Calculated properties

| formula | space group | system | lab value | theory | remark | cell volume per atom [Å^3/atom] |
|---|---|---|---|---|---|---|
| L21 Ni$_{2}$CuSn | - | ε$_{biax}$ = -3% in the (111) plane | unstrained Ni2CuSn (Fm-3m): volume 13.05 Å³/atom (diffraction) | SG4 | - | 12.4 |
| C14 TaCo$_{2}$ | - | ε$_{biax}$ = +2.4% in the (10-10) plane | unstrained TaCo2 (Fd-3m): volume 12.59 Å³/atom (diffraction) | PET-OMat-S (machine-learned potential) | - | 13.0 |
| Pb3H4Br2 | P-3m1 | - | - | hybrid DFT (HSE06) | - | 22.7 |
| rhombohedral Hg1 N3 Na1 O6 | R3, no. 146 | - | - | DFT (r2SCAN) | - | 14.5 |
| tetragonal Al1 Ni4 Si3 Y2 | P-4m2, no. 115 | ε$_{biax}$ = -0.8% in the (001) plane | - | BEEF-vdW | - | 15.2 |
| MgPd2Ag | Fm-3m | - | - | PET-OMat-S (machine-learned potential) | - | 16.3 |
| chalcopyrite copper aluminum disulfide | - | ε$_{biax}$ = +1% in the (001) plane | unstrained CuAlS2 (I-42d): volume 18.57 Å³/atom (diffraction) | PET-MAD-S 1.6 (machine-learned potential) | - | 18.5 |
| triclinic tantalum pentoxide (Ta$_{2}$O$_{5}$) | P-1, no. 2 | - | Ta2O5 (Pmmm): volume 12.73 Å³/atom (diffraction) | rev-vdW-DF2 | doubtful: a label or description may not fit the structure that was computed | 13.6 |
| Rb2InBiI6 | Fm-3m | - | - | DFT (PBEsol) | - | 47.0 |
| tetragonal In1 Mg1 Sb1 Sn1 | P4mm, no. 99 | - | - | DFT (PBEsol) | - | 24.7 |
| rhombohedral Ge4 Pd2 Pt1 | R-3m, no. 166 | - | - | DFT (PBEsol) | - | 17.3 |
| tetragonal Be1 Cd3 S4 | I-42m, no. 121 | - | - | hybrid DFT (HSE06) | - | 22.1 |
| rhombohedral Hf2 Mn3 Ni1 | R-3m, no. 166 | - | - | PET-OMat-S (machine-learned potential) | - | 13.8 |
| trigonal Na2 P2 Th1 | P-3m1, no. 164 | - | - | PBEsol+SOC | - | 24.0 |
| tetragonal Pd8 Zr1 | I4/mmm, no. 139 | at p = 8 GPa | - | DFT (PBEsol) | - | 14.5 |
| triclinic C$_{8}$H$_{14}$O$_{4}$ | P1, no. 1 | ε$_{biax}$ = -1% in the (010) plane | unstrained C8H14O4 (P1): volume 8.53 Å³/atom (296 K, diffraction) | rVV10 | - | 8.0 |